Calculated properties

r2SCAN run on InAl5P2BiAs3 (P1) (remark: doubtful: it includes the strain energy of another functional's geometry) finished: formation energy referenced to the Cm phases of InAl5P2Bi4 and InAl5P2As4 = 12.02 meV atom⁻¹
PBEsol+D3 run on CsSn2Br5 (Fmmm, #69), neutral bromine vacancy (4-fold site), 32-atom supercell, referenced to the pure elements (remark: doubtful: it includes the strain energy of another functional's geometry) finished: defect formation enthalpy ΔH_f = 3.71 eV
LDA run on MgCu2SiS4 (Pmn21), Fe substituting for Mg, 1 in 4 (remark: doubtful) finished: calculated widest band gap in the vicinity of the Fermi level = 0.484 eV [measured: undoped MgCu2SiS4 (Pmn21): band gap 3.2 eV (powder, UV/Vis/NIR diffuse reflectance)]
PBEsol run on Ti2Mo2Rh (I4/mmm, #139), (110) surface, 4.4 Å thick finished: γ_surf = 2.61 J/m^2
optB88-vdW run on ZnSiO3 (zinc metasilicate) (Pnc2, #30), (010) surface, 10.8 Å thick (remark: doubtful: it includes the strain energy of another functional's geometry) finished: γ_surf = 1.39 J/m^2
MVS run on MgV2O6 (C2/m), neutral Mg vacancy, 54-atom cell finished: total magnetization of the cell = 1.997 μB, largest local spin magnetic moment μ_spin = 0.321 μB
PBEsol run on NbMoAs3 (Cm) finished: formation energy = -0.40 eV per atom
SevenNet-l3i5 (machine-learned potential) run on Mg4Sc4CoNi (Cmmm, #65) finished: atomic volume = 20.1 Å³/atom
HSE06 run on ordered In0.75Ga0.25Te (Cmmm, #65), neutral tellurium antisite on the gallium site, 32-atom supercell, referenced to the pure elements (remark: doubtful: it includes the strain energy of another functional's geometry) finished: defect formation enthalpy ΔH_f = 0.90 eV
HSE06 run on ScNbN2 (P63/mmc), (11-20) surface, 7.6 Å film (remark: doubtful: the k-points may have missed a band edge, or a crossing of bands) finished: calculated E_g^dir = 0.235 eV
r2SCAN+D3(BJ) run on Rb2AuCl (R-3m) finished: hole effective mass m_h* harmonically averaged over directions = 2.742 mₑ
HSE06 run on Ta2Se (P4/nmm, #129), sodium at the tantalum position (13-fold site), 1 of 16 replaced finished: electronic DOS in a window of about ±0.4 eV centered on the Fermi energy = 0.331 states/eV per atom